Relaxed structures from a DFT study of 2H-MoS2 (P63/mmc) with Sn on 4.17% of the Mo sites (7.7×10²⁰ cm⁻³); bulk layered crystal, periodic array of neutral dopants, at the undoped r2SCAN+rVV10 lattice

They can include metastable forms, forms that only their symmetry keeps from distorting, and reference structures, such as a clean host or a free molecule. Many lattices were held, and may come from another functional.

A doped cell (23 Mo, 48 S and 1 Sn atoms, net moment 1.9 μB), relaxed in r2SCAN+rVV10 on the undoped crystal's lattice:
72
Lattice="0 10.9923 0 -9.5196 5.4962 0 0 0 12.4361" pbc="T T T"
S -6.311 3.644 1.535
S -7.807 6.349 1.524
S -4.707 6.382 1.53
S -1.588 6.463 1.531
S -3.201 9.14 1.535
S -9.515 9.304 1.53
S -1.704 11.844 1.523
S -4.804 11.879 1.53
S -7.924 11.959 1.53
S -3.147 3.646 1.568
S -6.364 9.141 1.568
S -9.515 14.657 1.553
Mo -4.739 4.568 3.109
Mo -1.608 4.69 3.109
Sn -9.517 7.297 3.109
Mo -6.239 7.282 3.109
Mo -3.173 7.332 3.109
Mo -1.621 9.993 3.109
Mo -4.772 10.063 3.109
Mo -7.903 10.187 3.109
Mo -9.516 12.839 3.109
Mo -6.339 12.828 3.109
Mo -3.272 12.779 3.109
Mo -7.891 15.489 3.109
S -6.311 3.644 4.683
S -3.147 3.646 4.65
S -7.807 6.349 4.695
S -4.707 6.382 4.688
S -1.588 6.463 4.687
S -6.364 9.141 4.65
S -3.201 9.14 4.683
S -9.515 9.304 4.688
S -1.704 11.844 4.695
S -4.804 11.879 4.688
S -7.924 11.959 4.688
S -9.515 14.657 4.665
S -3.177 1.835 7.769
S -0.003 1.836 7.768
S -7.937 4.583 7.769
S -4.762 4.583 7.769
S -1.59 4.584 7.769
S -6.349 7.331 7.769
S -3.176 7.331 7.77
S -0.003 7.331 7.769
S -7.936 10.08 7.769
S -4.764 10.079 7.769
S -1.59 10.079 7.769
S -6.35 12.828 7.77
Mo -1.59 0.919 9.327
Mo -6.35 3.667 9.327
Mo -3.176 3.667 9.327
Mo -0.003 3.668 9.327
Mo -7.936 6.415 9.327
Mo -4.763 6.415 9.327
Mo -1.59 6.415 9.327
Mo -6.35 9.163 9.327
Mo -3.177 9.164 9.327
Mo -0.003 9.163 9.327
Mo -7.936 11.911 9.327
Mo -4.763 11.911 9.327
S -3.177 1.835 10.885
S -0.003 1.836 10.886
S -7.937 4.583 10.885
S -4.762 4.583 10.885
S -1.59 4.584 10.885
S -6.349 7.331 10.885
S -3.176 7.331 10.884
S -0.003 7.331 10.885
S -7.936 10.08 10.885
S -4.764 10.079 10.885
S -1.59 10.079 10.885
S -6.35 12.828 10.884
